Calculations on BeSe2 in Pa-3 with PBEsol yield a computed energy band gap of 0.6 eV.
Calculations on KBrCl2 in P63/mmc with HSE06 yield a computed energy band gap of 3.7 eV.
With DD-RSH-CAM, we obtain for Bi2Te2Se in C2/m a computed energy band gap of 0.6 eV. Experimentally, Bi2Te2Se (kawazulite, rhombohedral tetradymite-type, R-3m) has a band gap of 0.28 eV (295 K, infrared transmission).
With PBEsol, we obtain for Ti3TaC2 in R-3m a computed energy band gap of 0.0 eV.
Calculations on Ca3ZnSn2 in P4/mmm with PBEsol yield a computed energy band gap of 0.0 eV.
With HSE06, we obtain for SnSiGe2 in Pm (+1% uniaxial strain along [010]) a computed energy band gap of 0.0 eV.
With HSE06, we obtain for ZrTiC2 in Pmmn a computed energy band gap of 0.0 eV.
Calculations on Zr3Cu2AuAl3 in P-62m with vdW-DF-cx yield a computed energy band gap of 0.0 eV.
Calculations on zinc-blende CdTe in F-43m with HSE06 yield a computed energy band gap of 1.5 eV. As measured, it has a band gap of 1.4 eV (zincblende).
With r2SCAN, we obtain for TiHfCu2Ge4 in P4mm a computed energy band gap of 0.0 eV.
Calculations on LaPd2In in R-3m with HSE06 yield a computed energy band gap of 0.0 eV.
With rVV10, we obtain for BiGa3Se6 in Pm a computed energy band gap of 0.0 eV.
Calculations on Ba4SiGeTe8 in Pm with DD-PBE0 yield a computed energy band gap of 1.6 eV.
With HSE06, we obtain for Ba2Nb2O7 in C2/m a computed energy band gap of 5.9 eV.
With HSE06+D3, we obtain for LaH2Br in R-3m (at 4.5 GPa) a computed energy band gap of 3.2 eV.
With HISS+SOC, we obtain for RbCsAg4P2 in I-4m2 a computed energy band gap of 1.7 eV.
With HSE06, we obtain for La2Ni2Sn in Immm a computed energy band gap of 0.0 eV.
With SCAN+rVV10, we obtain for Ag4SiGeS6 in Cm a computed energy band gap of 0.3 eV.
With LDA, we obtain for Y6PO12 in R-3 a computed energy band gap of 0.0 eV.
With HISS, we obtain for Cu2InAlS2Se2 in P1 a computed energy band gap of 2.4 eV.
Calculations on AgSnGaF6 in P3 (+3% biaxial strain in the (0001) plane) with GLLB-SC yield a computed energy band gap of 5.3 eV.
Calculations on SrPtAs2 in P2/m with HISS yield a computed energy band gap of 0.0 eV.
Calculations on Au2Zn in I4/mmm with HSE06 yield a computed energy band gap of 0.0 eV.
Calculations on NaYSeTe in I2_12_12_1 (-0.8% biaxial strain in the (001) plane) with HSEsol yield a computed energy band gap of 3.1 eV.
With HSE06, we obtain for WPtCu in P4/nmm a computed energy band gap of 0.0 eV.
Calculations on AuI in F-43m with PBEsol yield a computed energy band gap of 0.0 eV.
With HSE06, we obtain for SrNiAlGe2 in I4mm a computed energy band gap of 0.0 eV.
With HSE06, we obtain for Cd2TeSe in P-4m2 a computed energy band gap of 1.3 eV.
Calculations on Sn2Si7Ge in Cm with SCAN yield a computed energy band gap of 0.5 eV.
Calculations on Cd2Be2STe3 in P3m1 with HISS yield a computed energy band gap of 1.5 eV.
Calculations on K2NiF4-type Ba2ZrO4 (+2.25% shear strain between [110] and [001]) with r2SCAN yield a computed energy band gap of 3.6 eV.
Calculations on Y2ZrInO in P4/mmm with r2SCAN yield a computed energy band gap of 0.0 eV.